Calculated properties

1. Zr2HfO6 (P-3m1), at 7.5 GPa: GGA-PBE (remark: without LO-TO splitting) highest optical phonon frequency at Γ 617 cm⁻¹
2. CdF2, sheet: PBE+D3 (remark: without LO-TO splitting) highest optical phonon frequency at Γ 305 cm⁻¹
3. orthorhombic SrCaZr2O6 (Imm2, No. 44): rigid-ion Morse (force field) (remark: without LO-TO splitting) highest optical phonon frequency at Γ 928 cm⁻¹
4. tetragonal B3P2As (I-4m2, No. 119), -1% axial strain in the [100] direction: MACE-MPA-0+D3(BJ) (machine-learned potential) (remark: without LO-TO splitting) highest optical phonon frequency at Γ 606 cm⁻¹
5. hcp Pt: PET-MAD-S 1.6 (machine-learned potential) (remark: without LO-TO splitting) highest optical phonon frequency at Γ 164 cm⁻¹
6. zincblende GaP (F-43m, No. 216): GGA-PBE (remark: without LO-TO splitting) highest optical phonon frequency at Γ 343 cm⁻¹ [measured: highest zone-centre phonon 367 cm⁻¹ (zinc blende, Raman spectroscopy)]
7. trigonal GeBi4Te7 (P-3m1, No. 164), -2.25% axial strain in the [1-100] direction: rVV10 (remark: without LO-TO splitting) highest optical phonon frequency at Γ 141 cm⁻¹
8. Mg2FeVO6 (P4/mmm): PET-OMat-S (machine-learned potential) (remark: without LO-TO splitting) highest optical phonon frequency at Γ 767 cm⁻¹
9. rhombohedral MgGeN2 (R3m, No. 160), (0001)-plane biaxial strain: +1.5%, cell clamped out of plane: r²SCAN (remark: without LO-TO splitting) highest optical phonon frequency at Γ 819 cm⁻¹
10. GaTaCl8 (P2): PET-OMat-S+D3(BJ) (machine-learned potential) (remark: without LO-TO splitting) highest optical phonon frequency at Γ 414 cm⁻¹
11. orthorhombic Sn2BiTaO6 (Pmm2, No. 25): rVV10 (remark: without LO-TO splitting) highest optical phonon frequency at Γ 812 cm⁻¹
12. B1 BaS: GGA-PBE (remark: without LO-TO splitting) highest optical phonon frequency at Γ 138 cm⁻¹ [measured: highest zone-centre phonon 150 cm⁻¹ (infrared reflection TO mode)]